With rev-vdW-DF2, we obtain for an isolated sheet of monoclinic cobalt phosphorus trisulfide (C2/m) (2 layers) an electron affinity of 5.0 eV. Calculations on a gallium-for-thallium substitution (Ga(Tl)) in monoclinic InTlK₂O₄ (P2/m) (1 in 6) with r2SCAN yield a substitution energy of -2.5 eV. Calculations on the (010) surface plane of monoclinic Y₄N₂S₂Se (C2/m) (7.6 Å film) with HISS (remark: doubtful: it includes the strain energy of another functional's geometry) yield a surface energy of 1.2 J/m2. Calculations on a bromine-for-oxygen substitution (Br(O)) (site 1 of 4) in n = 3 Ruddlesden–Popper Ti₃Sr₄O₁₀ (10% Br) with DSH (remark: doubtful) yield a theoretical widest gap near the Fermi level of 4.057 eV. As measured, Ti3Sr4O10 (I4/mmm) has a band gap of 3.39 eV (film, 49.3 nm, in the basal plane, ellipsometry and reflectivity). Calculations on a neutral carbon vacancy (V(C)) (site 1 of 2) in monoclinic Lu₄B₃C₄ (P2/m) (44-atom cell) with HSE06 yield a density of states within about 0.4 eV of the Fermi level of 0.163 states/eV per atom. With PBEsol+DMFT, we obtain for a gallium-for-boron substitution (Ga(B)) in tetragonal Mn₂LaBSi₂ (P4/mmm) (1 in 4) (remark: doubtful: the result may owe much to the strain of another method's geometry) a largest lasting moment of a d shell in the paramagnet of 1.986 μB and a largest instantaneous moment of a d shell of 2.650 μB. With optB88-vdW, we obtain for a niobium-for-tungsten substitution (Nb(W)) in monoclinic W₂BaO₆ (C2/m) (1 in 8) (remark: doubtful: it includes the strain energy of another functional's geometry) a substitution energy of -1.9 eV. Calculations on a (100) film of LaPdSb2 (about 9 Å thick) with optPBE-vdW yield a work function of 3.9 eV. Calculations on rhombohedral YCaSe₂ (R3̄m) with HSE06 yield a density of states within about 0.4 eV of the Fermi level of 0.319 states/eV per atom. Calculations on orthorhombic iodosyl trifluoride (P2₁2₁2₁) with r2SCANh yield a theoretical widest gap near the Fermi level of 4.760 eV and a theoretical gap between filled and empty levels of 4.760 eV. With PBEsol, we obtain for an yttrium-for-scandium substitution (Y(Sc)) in hexagonal AlFe₃Sc₂ (P6₃/mmc) (1 in 12) a substitution energy of 0.6 eV. With r2SCAN, we obtain for the (11-20) surface of MgPbSSe (P-6m2) (3.9 Å film) an ionization potential of 5.6 eV. With r2SCAN+D3(BJ)-ATM, we obtain for Mo substituting for Ta (site 2 of 2) in SrTa4O11 (P6322) (1 in 8) (remark: doubtful: it includes the strain energy of another functional's geometry) a substitution energy of 4.0 eV. With HLE17, we obtain for orthorhombic ordered Cd₂Zr₀.₅Ti₀.₅O₄ (P222₁) an onset of strong absorption (10 per μm) of 3.397 eV, a reflectance at 589 nm of 13.88 %, a refractive index at 589 nm of 2.188, an extinction coefficient at 589 nm of 0.000, a refractive index at 193 nm of 1.927 and an extinction coefficient at 193 nm of 1.151. Calculations on hexagonal Al₃AsSb₂ (P6₃mc) with HSE06 yield a lattice constant a of 4.237 Å, a lattice constant c of 20.95 Å, a density of 4.073 g/cm³, a mean distance to the nearest neighbour of 2.566 Å and a shortest distance between two atoms of 2.479 Å. With HSE06, we obtain for the (010) surface of Mg3Zn3S5Se (Cm) (5.9 Å film) a surface energy of 0.6 J/m2.